Computed values

With DFT-PBEsol, we obtain for an epsilon-FeSi(001) slab (space group P213) (4.4 Å film) (remark: doubtful) a work function of 4.74 eV.

With DFT-r2SCAN, we obtain for monoclinic Mg2ZnCd3O6 (space group Cm) a mean distance from Zn to its 4 nearest neighbours of 1.986 Å and a mean distance from Cd to its 4 nearest neighbours of 2.175 Å.

With PBE+D3(BJ), we obtain for a free-standing 2D crystal of rhombohedral ordered GaTe0.5Se0.5 (space group R3m) (2 layers) a mean distance to the nearest neighbour of 2.518 Å, a height between the outermost atoms of 13.06 Å and a mean spacing of the layers of 8.146 Å.

With DFT-PBE, we obtain for trigonal Hf3Ru3BiAs2 (space group P3) a formation energy of -0.49 eV/atom.

With DFT-PBE, we obtain for a tetragonal BaMn2P2(101) slab (space group I4/mmm) (7.2 Å film) a magnetic moment of 0.88 μB/atom.

With DFT-PBEsol, we obtain for a free-standing 2D crystal of monoclinic HfSSe (space group Cm) (2 layers) an electron affinity of 5.11 eV.

Calculations on a M'-YTaO4(010) slab (space group P2/c) (5.4 Å film) with DFT (LDA) yield an electron affinity of 3.24 eV.

With DFT-PBE, we obtain for a 2H-AuAlO2(11-20) slab (4.4 Å film) a mean distance to the nearest neighbour of 1.881 Å, a distance between the film's outermost nuclei of 3.105 Å and a shortest distance between two atoms of 1.773 Å.

With HSE06@PBE, we obtain for argutite (GeO2) a calculated widest gap near the Fermi level of 3.630 eV and a calculated gap between filled and empty levels of 3.630 eV. In experiments on GeO2 (P42/mnm), the band gap is 4.68 eV (rutile, 10 K, optical absorption).

With PBEsol+U, we obtain for cubic VN (space group Fm-3m) a volume of 8.5 Å³/atom. In experiments on VN (Fm-3m), the volume is 8.77 Å³/atom (diffraction).

With DFT-PBEsol, we obtain for rhombohedral Be5O4S (space group R3m) a lattice constant a of 2.849 Å and a lattice constant c of 34.99 Å.

With DFT-PBEsol, we obtain for monoclinic TiSiCO6 (space group P2) a density of 2.540 g/cm³, a mean distance to the nearest neighbour of 1.506 Å, a lattice constant a of 4.759 Å, a lattice constant b of 5.536 Å, a lattice constant c of 5.088 Å and a β of the conventional cell of 116.2 °.

With DFT-r2SCAN, we obtain for Ca3Ag (space group Pm-3m) a formation energy of 0.00 eV/atom.

Calculations on the (100) surface of HfCoNiSi2 (space group I-4m2) (3.7 Å film) with DFT-PBEsol (remark: doubtful: the cells may be in different spin or electronic states, so their differences needn't come from the stated change) yield a density of states within about 0.2 eV of the Fermi level of 0.623 states/eV per atom.

With DFT-PBEsol, we obtain for an orthorhombic LiC(010) slab (space group Immm) (7.2 Å film) a calculated band gap of 2.52 eV.

With DFT-HSE06, we obtain for a free-standing 2D crystal of monoclinic BiSb3Se2Te4 (space group Cm) (1 layer) a calculated smallest direct gap of 1.361 eV.